Experimentally, Li2ZrO3 (C2/c) has a smallest direct gap of 5.5 eV (powder, UV-vis diffuse reflectance). Within G0W0 with spin-orbit coupling, m-Li2ZrO3 is found to have a theoretical band gap Eg of 6.31 eV.